Simulation summary

Calculations on ordered Mg0.5Zn0.5O in Cmmm (biaxial ε_∥ = +0.75%, (001) plane) with r²SCAN yield a lattice constant a of 7.825 Å, a lattice constant b of 7.839 Å, a lattice constant c of 3.245 Å, a density of 4.061 g/cm³, a mean distance to the nearest neighbour of 1.949 Å and a shortest distance from O to its first shell of neighbours of 1.939 Å.

With CHGNet 0.3.0+D3(BJ) (machine-learned potential), we obtain for Cd2SnO4 in Pbam (+2.4% shear strain between [001] and [010]) an energy relative to the unstrained cell of 0.932 meV/atom and a shear stress of 0.917 GPa.

Calculations on Ni3Li2Si in R-3m with PBEsol+DMFT yield a largest lasting moment of a d shell in the paramagnet of 0.076 μB, a largest instantaneous moment of a d shell of 0.964 μB and a mass enhancement of the quasiparticles of 1.382.

Calculations on Cu2Al in Cmcm with r²SCAN yield a density of states within about 0.2 eV of the Fermi level of 0.273 states/eV per atom, a Drude plasma energy (mean over directions) of 7.844 eV and a resistivity times mean free path, ρλ (mean over directions) of 8.484 10⁻¹⁶ Ω m².

With r²SCAN, we obtain for NaPtPS4 in I4/mcm (at 1 GPa) a change in volume of -4.536 %.

With optB88-vdW, we obtain for Rh2LaGeP in I4mm a formation energy of -0.98 eV per atom.

With SevenNet-l3i5 (machine-learned potential), we obtain for NiWTi2 in P4/mmm a formation energy of -0.31 eV per atom.

Calculations on InAl4Sb5 in Imm2 with r²SCAN yield a hole mass (harmonic mean over directions) of 0.203 m_e.

Calculations on GaMn2V in I4/mmm with DFT-LDA (remark: doubtful) yield a density of states within about 0.4 eV of the Fermi level of 0.901 states/eV per atom, a spin polarisation near the Fermi level of -58.83 % and a largest spin moment on one atom of 1.446 μB. As measured, GaMn2V (Fm-3m) has an ordered moment of 1.28 μB (for Mn, with roughly 8% anti-site disorder, at 6 K, by neutron diffraction).

With MACE-MPA-0+D3(BJ) (machine-learned potential), we obtain for GaAl3GeAs2Se in Cm a transverse speed of sound in a polycrystal of 2.713 km/s and an elastic Debye temperature of 317.8 K.

Calculations on TaZrHf2Se2Te6 in P1 with LAK yield a density of states within about 0.4 eV of the Fermi level of 0.367 states/eV per atom.

Calculations on SnGe4Si in Imm2 (at p = 4.5 GPa) with DFT-LDA yield a volume of 21.9 Å³ per atom.

With GGA-PBEsol, we obtain for Ru2BaBGe2 in P4/mmm a bulk modulus of 98 GPa.

With HISS, we obtain for Nb2Mg3O8 in C2/m a calculated smallest direct gap of 7.097 eV, a shear modulus (Hill average) of 59.99 GPa, a Young's modulus (Hill average) of 154.4 GPa, a Poisson's ratio (Hill average) of 0.287, a longitudinal speed of sound in a polycrystal of 6.884 km/s and a transverse speed of sound in a polycrystal of 3.761 km/s.

With HSE06+D3(BJ), we obtain for N3SO2F in Cc a volume of 14.6 Å³ per atom.

Calculations on CdNbI4 in C2/m with rVV10 yield a formation energy of -0.68 eV per atom.

With HSE, we obtain for RuAsSe in P21/c a calculated smallest direct gap of 1.691 eV.

With SevenNet-l3i5 (machine-learned potential), we obtain for PtScLiSi in F-43m (biaxial ε_∥ = +1%, (001) plane) an energy relative to the unstrained cell of 0.072 meV/atom and a mean in-plane stress, positive in tension of 0.132 GPa.

Calculations on Zn2Be3S3Se2 in R3m with r²SCAN yield a density of 3.874 g/cm³, a mean distance to the nearest neighbour of 2.209 Å, a lattice constant a of 3.668 Å, a lattice constant c of 45.47 Å and a mean distance from the Be site to its 4 nearest neighbours of 2.203 Å.

Calculations on Ti6Si2C in P4/mmm with HISS yield a volume of 14.4 Å³ per atom.

Calculations on ScTiCu4GeAl in P4/mmm with rMS-RPBEl yield a density of states within about 0.2 eV of the Fermi level of 0.343 states/eV per atom.

With GGA-PBEsol, we obtain for ordered Ag2CdSiSe3.5S0.5 in Pm a hole mass (harmonic mean over directions) of 0.315 m_e, a shear modulus (Hill average) of 15.45 GPa, a Young's modulus (Hill average) of 42.47 GPa, a highest zone-centre vibration of the computed cell of 466.9 cm⁻¹, an energy of mixing from Ag2CdSiS4 and Ag2CdSiSe4 in the Pmn21 structure of -0.640 meV/atom and a Poisson's ratio (Hill average) of 0.374.

Calculations on Hf2GaC in R-3m with GGA-PBEsol yield a formation energy of -0.80 eV per atom.

Calculations on ScPd5Si in P4/mmm with PET-MAD-S 1.6 (machine-learned potential) yield a lowest optical phonon at the zone centre (negative if imaginary) of 85.26 cm⁻¹.